First-principles data

Within HSE06, Pt2CuAl (space group Cmmm) is found to have a volume of 13.8 Å³ per atom.
Cu3Ni2Ru (space group Pm, #6) ((010)-plane biaxial strain: +1%) was studied in PBEsol, where its volume equals 11.5 Å³ per atom.
tetragonal RhTi ((001)-plane biaxial strain: +1%) was studied in r²SCAN, where its volume equals 14.9 Å³ per atom. As measured, unstrained RhTi (P4/mmm) has a volume of 14.95 Å³/atom (diffraction).
Within HISS, Hf3Zr2VN6 (space group P3m1) is found to have a volume of 11.2 Å³ per atom.